Simulation summary

HfZr3N4 [P-3m1], P-3m1 chemical order, 25% hetero-pairs by RPBE -> density of states within about 0.4 eV of the Fermi level 0.279 states/eV per atom, energy relative to the P-6m2 order 0.015 meV/atom
Ni3Cu4 [C2/m] by MEAM (force field) -> shear modulus (Hill average) 67.69 GPa, Young's modulus (Hill average) 178.2 GPa, Poisson's ratio (Hill average) 0.316, longitudinal speed of sound in a polycrystal 5.308 km/s, transverse speed of sound in a polycrystal 2.751 km/s, elastic Debye temperature 407.2 K
Ca2TiFeO6 [P4/mmm] by GGA-PBEsol -> net moment 0.27 μB per atom
Mg6O4SeS [P-3m1] by PBE+D3(BJ) -> density of states within about 0.4 eV of the Fermi level 0.044 states/eV per atom
La2Au4ZnGe [R-3m] by SevenNet-l3i5 (machine-learned potential) (remark: without LO-TO splitting) -> top optical phonon 188 cm⁻¹
KAg2PS4 [I-42m], under biaxial strain of +2% in the (100) plane by GGA-PBEsol -> hole mass (harmonic mean over directions) 0.624 m_e, energy relative to the unstrained cell 2.244 meV/atom, mean in-plane stress, positive in tension 0.841 GPa
TaNbC2 [P-3m1] by PET-MAD-S 1.6 (machine-learned potential) -> shear modulus (Hill average) 129.2 GPa, Young's modulus (Hill average) 328.6 GPa, highest zone-centre vibration of the computed cell 616.0 cm⁻¹, energy relative to the P3m1 order 4.745 meV/atom, Poisson's ratio (Hill average) 0.272, longitudinal speed of sound in a polycrystal 6.117 km/s
β-GaSe, under biaxial strain of +2.4% in the (0001) plane by PBE+D3(BJ) -> mean electron mass 0.07 electron masses [experiment: unstrained GaSe (hexagonal, P63/mmc): electron mass = 0.5 m_e (in the basal plane)]
Tl3VSe4 [I-43m] by GGA-PBE -> calculated band gap 1.56 eV
WSSe [P-6m2] by GLLB-SC -> calculated band gap 1.19 eV [experiment: WSSe (P3m1): optical gap = 1.89 eV (film, 1 layer, 4 K, reflectance contrast and photoluminescence)]
OII-HfO2, under biaxial strain of -1% in the (010) plane by HSE06@PBE -> calculated band gap 5.35 eV [experiment: unstrained HfO2 (amorphous): band gap = 5.7 eV (electron energy loss spectroscopy)]
InGaPAs [P-4m2], under biaxial strain of -0.75% in the (001) plane by GGA-PBEsol -> lowest optical phonon at the zone centre (negative if imaginary) 45.58 cm⁻¹